[DFT-LDA] HfNbC2 [Pmmn], neutral Nb vacancy, 32-atom cell: density of states within about 0.4 eV of the Fermi level = 0.273 states/eV per atom
[DFT (PBE)] Cd4Te3S [Pm-3m] (remark: doubtful): density of states within about 0.4 eV of the Fermi level = 0.303 states/eV per atom
[DFT (PBE)] HfNbAlC [P-3m1], neutral C vacancy (next to 6 Nb), 32-atom cell: density of states within about 0.4 eV of the Fermi level = 0.502 states/eV per atom
[DFT (PBE)] orthorhombic B1 Fe1 [Cmcm, orthorhombic]: density of states within about 0.4 eV of the Fermi level = 0.759 states/eV per atom, spin polarisation near the Fermi level = -49.30 %, largest spin moment on one atom = 1.229 μB; vs lab value: B1 Fe1 (Pnma): ordered moment = 1.1 μB (for Fe, 4 K, magnetisation)
[r2SCAN+SOC] hexagonal Ag1 Sc1 Sn1 [P6̄2m, hexagonal]: density of states within about 0.4 eV of the Fermi level = 0.254 states/eV per atom
[r2SCAN+rVV10] orthorhombic Al1 Hf2 Zr1 [Pmm2, orthorhombic]: density of states within about 0.4 eV of the Fermi level = 0.833 states/eV per atom
[DFT-LDA] Nb2WMoSe8 [Pmm2]: density of states within about 0.4 eV of the Fermi level = 0.548 states/eV per atom
[r2SCAN meta-GGA] Zr₂CSn MAX phase, B_C defect, 1/8 substitution: density of states within about 0.4 eV of the Fermi level = 0.335 states/eV per atom
[DFT (PBE)] hexagonal Mo1 N2 Zr1 [P6̄m2, hexagonal]: density of states within about 0.4 eV of the Fermi level = 0.531 states/eV per atom
[DFT (PBE)] MoGeSi [I4mm], neutral Mo vacancy, 27-atom cell: density of states within about 0.4 eV of the Fermi level = 0.195 states/eV per atom
[SCAN] cubic Ga7 Li4 Pt4 Zn1 [Fd3̄m, cubic], pair in the far arrangement (remark: doubtful): density of states within about 0.4 eV of the Fermi level = 0.229 states/eV per atom
[GFN1-xTB (tight binding)] trigonal C1 Si5 [P3m1, trigonal], neutral V_Si defect (site 1 of 5), cell size N_atoms = 24: density of states within about 0.4 eV of the Fermi level = 0.343 states/eV per atom